Computed values

Calculations on Ni3SO6 [R3] with PET-OMat-S (machine-learned potential) yield a polycrystalline shear modulus in the Voigt-Reuss-Hill approximation of 81.10 GPa, a VRH-averaged elastic modulus E of 207.6 GPa, an elastic stiffness constant C11 of 312.7 GPa, an elastic stiffness constant C12 of 126.9 GPa, an elastic stiffness constant C13 of 77.61 GPa and an elastic stiffness constant C33 of 248.0 GPa.
Calculations on HfTiGe2Si2 [F222] with PET-OMAD-S (machine-learned potential) yield a polycrystalline shear modulus in the Voigt-Reuss-Hill approximation of 85.58 GPa and a VRH-averaged elastic modulus E of 209.4 GPa.
Calculations on WO3 [P4/nmm] with BLYP yield a polycrystalline shear modulus in the Voigt-Reuss-Hill approximation of 82.97 GPa, a VRH-averaged elastic modulus E of 206.3 GPa, an elastic stiffness constant C11 of 317.7 GPa, an elastic stiffness constant C12 of 178.2 GPa and an elastic stiffness constant C13 of 75.01 GPa.
Calculations on ordered In0.75Al0.25P [P-4m2] with DFT (LDA) yield a polycrystalline shear modulus in the Voigt-Reuss-Hill approximation of 36.96 GPa, a VRH-averaged elastic modulus E of 95.28 GPa, an elastic stiffness constant C11 of 133.2 GPa, an elastic stiffness constant C12 of 34.96 GPa and an elastic stiffness constant C13 of 58.89 GPa.
Experiment gives Co (P63/mmc) a shear modulus of 76.532 GPa and a Young's modulus of 211 GPa (in tension). Experiment gives Co (α (hexagonal), P63/mmc) a Poisson's ratio of 0.32. Calculations on Co [Fd-3m] with PET-OMat-S (machine-learned potential) yield a polycrystalline shear modulus in the Voigt-Reuss-Hill approximation of 77.56 GPa, a VRH-averaged elastic modulus E of 202.4 GPa, an elastic stiffness constant C11 of 254.3 GPa, an elastic stiffness constant C12 of 132.2 GPa, an elastic stiffness constant C44 of 91.00 GPa and a Hill-averaged Poisson ratio of 0.305.
In the lab, Mg2Ge (Fm-3m) shows a shear modulus of 46.9 GPa (single crystal, isotropic average of measured single-crystal elastic constants), a C11 of 118 GPa (single crystal, 298 K, adiabatic), a C12 of 23 GPa (sound velocities) and a C44 of 47 GPa (single crystal, 298 K, adiabatic). With DFT (r2SCAN), we obtain for cubic Mg2Ge a polycrystalline shear modulus in the Voigt-Reuss-Hill approximation of 49.35 GPa, a VRH-averaged elastic modulus E of 114.5 GPa, an elastic stiffness constant C11 of 124.3 GPa, an elastic stiffness constant C12 of 22.13 GPa and an elastic stiffness constant C44 of 48.22 GPa.
Calculations on TiNiSi2 [P4/mmm] with PET-OMat-S (machine-learned potential) yield a polycrystalline shear modulus in the Voigt-Reuss-Hill approximation of 51.48 GPa, a VRH-averaged elastic modulus E of 138.0 GPa, an elastic stiffness constant C11 of 188.1 GPa, an elastic stiffness constant C12 of 138.7 GPa, an elastic stiffness constant C13 of 107.7 GPa and an elastic stiffness constant C33 of 214.1 GPa.
With DFT-PBEsol, we obtain for GaAlAsSb [P3m1] a polycrystalline shear modulus in the Voigt-Reuss-Hill approximation of 34.04 GPa, a VRH-averaged elastic modulus E of 86.02 GPa, an elastic stiffness constant C11 of 111.8 GPa, an elastic stiffness constant C12 of 40.69 GPa and an elastic stiffness constant C13 of 28.17 GPa.
With PET-OMat-S (machine-learned potential), we obtain for MgHgSe2 [P3m1] a polycrystalline shear modulus in the Voigt-Reuss-Hill approximation of 14.98 GPa, a VRH-averaged elastic modulus E of 40.30 GPa, an elastic stiffness constant C11 of 64.86 GPa, an elastic stiffness constant C12 of 36.89 GPa, an elastic stiffness constant C13 of 28.81 GPa and an elastic stiffness constant C33 of 70.83 GPa.
Calculations on Mg2CdZnO4 [Cm] with MACE-MPA-0 (machine-learned potential) yield a polycrystalline shear modulus in the Voigt-Reuss-Hill approximation of 31.46 GPa, a VRH-averaged elastic modulus E of 85.45 GPa, a Hill-averaged Poisson ratio of 0.358, a polycrystalline longitudinal sound velocity of 5.608 km/s, a transverse elastic wave velocity in the polycrystal of 2.637 km/s and a θ_D from the mean sound velocity of 372.8 K.
Calculations on Au2In6Bi [P-3m1] with SevenNet-0 (machine-learned potential) yield a polycrystalline shear modulus in the Voigt-Reuss-Hill approximation of 6.02 GPa, a VRH-averaged elastic modulus E of 17.14 GPa, an elastic stiffness constant C11 of 43.77 GPa, an elastic stiffness constant C12 of 31.53 GPa, an elastic stiffness constant C13 of 35.93 GPa and an elastic stiffness constant C33 of 53.82 GPa.
Calculations on CoAl7 [Pmmm] with MACE-MPA-0 (machine-learned potential) yield a polycrystalline shear modulus in the Voigt-Reuss-Hill approximation of 30.11 GPa and a VRH-averaged elastic modulus E of 81.84 GPa.